First-principles data

Q: What does r2SCAN+rVV10 give for tetragonal CuNdCl4 [I41/a]?
A: The volume is 23 Å³/atom.

Q: What does r2SCAN+rVV10 give for hexagonal Cr5ScTe9 [P6322]?
A: The volume is 26 Å³/atom.

Task: estimate the r²SCAN result for K8Zn4Ge4O15(O2) [P21].
Answer: volume 15 Å³/atom

Q: What does r2SCAN+U give for orthorhombic FeTaO4 (iron orthotantalate) [Pmma]?
A: The volume is 13 Å³/atom.

Task: estimate the r²SCAN result for zinc orthosilicate-I.
Answer: volume 12 Å³/atom
When it is measured, the volume is 12.52 Å³/atom (diffraction).

Q: What does r²SCAN give for Ca2TbAu2As2 [R-3m]?
A: The volume is 26 Å³/atom.

Task: estimate the r²SCAN result for MgTi6Ru7 [R-3].
Answer: volume 14 Å³/atom

Task: estimate the r2SCAN+rVV10 result for orthorhombic In2Sr3Ba6As6Te3 [Aem2].
Answer: volume 35 Å³/atom

Q: What does r2SCAN+rVV10 give for Cs2NaTaTe4 [Fddd]?
A: The volume is 44 Å³/atom.

Task: estimate the r²SCAN result for Hf8GeSi7 [Pm].
Answer: volume 17 Å³/atom

Task: estimate the r2SCAN+rVV10 result for tetragonal CsSi (cesium monosilicide) [I41/a].
Answer: volume 42 Å³/atom
In experiments on CsSi (P-43n), the volume is 38.53 Å³/atom (293 K, diffraction).

Task: estimate the r2SCAN+U result for tetragonal V6Y5SrO24 [I-4m2].
Answer: volume 14 Å³/atom

Q: What does r2SCAN+rVV10 give for trigonal TiKIO6 [P312]?
A: The volume is 15 Å³/atom.

Q: What does LDA give for Pd5PbSb [I4/mmm]?
A: The volume is 16 Å³/atom.

Q: What does r²SCAN give for monoclinic Sr4Ce4O13 [Pm]?
A: The volume is 16 Å³/atom.

Task: estimate the r²SCAN result for Li2MgHf2N4 [R-3m].
Answer: volume 10 Å³/atom

Task: estimate the HSE06 result for tetragonal Cu2ZnSnSe4 (copper zinc tin selenide) [I-42m].
Answer: volume 23 Å³/atom
Measurements on Cu2ZnSnSe4 (I-42m) find a volume of 22.93 Å³/atom (diffraction).

Q: What does r2SCAN+U give for CrTa16Mo7O48 [P1]?
A: The volume is 12 Å³/atom.

Q: What does r²SCAN give for monoclinic Zr4Y2C3N3 [P21/m]?
A: The volume is 13 Å³/atom.

Task: estimate the r²SCAN result for CaFe2As2 [I4/mmm].
Answer: volume 19 Å³/atom

Task: estimate the HSE06+D3 result for Cd2SiTe4 [I-4].
Answer: volume 31 Å³/atom

Task: estimate the HSE06 result for orthorhombic Sn2Ca3O7 [Cmc21].
Answer: volume 13 Å³/atom

Task: estimate the r2SCAN+rVV10 result for tetragonal AlZnSiN3 [I-42d].
Answer: volume 10 Å³/atom

Q: What does r2SCANh give for monoclinic Ta4AgLa11O28 [P2/m]?
A: The volume is 15 Å³/atom.

Q: What does HSE06 give for triclinic Sn10RhGe4SbO32 [P1]?
A: The volume is 11 Å³/atom.

Q: What does r²SCAN give for monoclinic NiNaP2 [C2/c]?
A: The volume is 16 Å³/atom.

Q: What does HSE06 give for orthorhombic ordered K0.5Li0.5SnOF3 [Pnma]?
A: The volume is 15 Å³/atom.

Q: What does r2SCAN+U+rVV10 give for MoO3 [P63/m]?
A: The volume is 15 Å³/atom.
Experiment gives MoO3 (Pnma) a volume of 12.69 Å³/atom (diffraction).

Q: What does r²SCAN give for Ba2C3 [C2/m]?
A: The volume is 24 Å³/atom.

Task: estimate the r2SCAN+rVV10 result for trigonal Ga2Li2Ge2Si8Se2S [P-3m1].
Answer: volume 21 Å³/atom

Task: estimate the r²SCAN result for tetragonal ordered Sn0.1Ge0.9 [I-4].
Answer: volume 24 Å³/atom

Task: estimate the r2SCAN+rVV10 result for orthorhombic ThBa3S7 [Imm2].
Answer: volume 28 Å³/atom